First-principles data

NaCrTe₂ (space group P6₃/mmc, #194)
functional: DFT (r2SCAN)
maximum atomic magnetic moment μ_max: 3.22 μ_B
J_s: 0.00 T
energy gain of the FM state over the most stable alternative spin configuration: -2 meV per magnetic atom
observed: NaCrTe2 (P-3m1): saturation moment per atom = 0.65 μB (single crystal, in a saturating field, 2 K, SQUID magnetometry)